Compound, Symmetry, Case, Functional, Atomic volume [Å³/atom], measured
Zn5S4Se, R3m, -, Stillinger-Weber (force field), 20, -
cadmium(II) oxide, P4_2/mnm, -, DFT (PBEsol), 17, CdO (Fm-3m): volume = 12.95 Å³/atom (diffraction)
TaNb4CrN6, P3m1, +0.8% uniaxial strain along [11-20], r2SCAN meta-GGA, 10, -
Sc2AlN3, C2/m, -, DFT (PBE), 11, -
rock-salt ZrC, Fm-3m, at 20 GPa, DFT (PBE), 12, "ZrC (Fm-3m) at ambient pressure: volume = 12.98 Å³/atom (298 K, diffraction)"
TaNb2C3, P-6m2, -, DFT (PBEsol), 11, -
Ti2Ga2SnGe, P4mm, -, DFT (PBEsol), 18, -
TiTaNbC3, P3m1, +1.5% biaxial strain in the (10-10) plane, DFT-LDA, 11, -
vanadium digermanide, I4/mmm, at 3 GPa, DFT (PBEsol), 14, -
rutile titania, -, +1% uniaxial strain along [100], GFN1-xTB (tight binding), 9, unstrained TiO2 (P42/mnm): volume = 10.41 Å³/atom (diffraction)
TiCrRu2N4, P3m1, at 2.5 GPa, DFT (PBEsol), 9, -
Al4NAsSb2, R3m, -, MACE-MPA-0 (machine-learned potential), 23, -
Pb2HfTiO6, Pmm2, -, DFT (PBE), 14, -
GaAlNAs, P3m1, -, r2SCAN meta-GGA, 17, -
KLaRu2O6, P4/mmm, -1% biaxial strain in the (100) plane, SevenNet-l3i5 (machine-learned potential), 13, -
AlInO3, R-3c, -1% biaxial strain in the (0001) plane, MACE-MPA-0 (machine-learned potential), 10, -
CdHgPBr, Pmm2, +0.5% uniaxial strain along [010], MACE-MPA-0 (machine-learned potential), 31, -
GaAl2P3, I-4m2, -, GFN1-xTB (tight binding), 22, -
Li2TaNbO6, C2, -0.5% biaxial strain in the (100) plane, SevenNet-l3i5 (machine-learned potential), 13, -
TiVO4, I-4m2, -1.2% uniaxial strain along [001], DFT (PBE), 11, -
rock-salt ZnS, Fm-3m, -, PET-OMAD-S (machine-learned potential), 16, "ZnS (8-layer polytype, P63mc): volume = 19.71 Å³/atom (diffraction)"
P2O3, P42/mcm, -, r2SCAN meta-GGA, 11, P2O3 (P21/m): volume = 16.60 Å³/atom (diffraction)
Zr2Co2PSb, R3m, -, SevenNet-l3i5 (machine-learned potential), 18, -
HfSnSi2O8, I-4m2, -0.5% biaxial strain in the (001) plane, DFT (PBEsol), 11, -
Co3Pt2Cu3, P-4m2, -, DFT (PBEsol), 12, -
PtAgCuIn, Pmmm, -, DFT (PBEsol), 16, -
chalcopyrite copper aluminum sulfide, -, -, DFT-LDA, 18, volume = 18.38 Å³/atom (diffraction)
Zn3SSeTe, Imm2, -, DFT (PBEsol), 23, -
AlGa3Sb4, P3m1, at 2 GPa, SevenNet-0 (machine-learned potential), 29, -
Ga3AsSb2, I-4m2, +3% biaxial strain in the (001) plane, DFT-LDA, 27, -
In4TeSeS2, P3m1, -, PET-OMat-S+D3(BJ) (machine-learned potential), 29, -
Ce3HfO8, P4/mmm, at 1.5 GPa, DFT (PBE), 13, -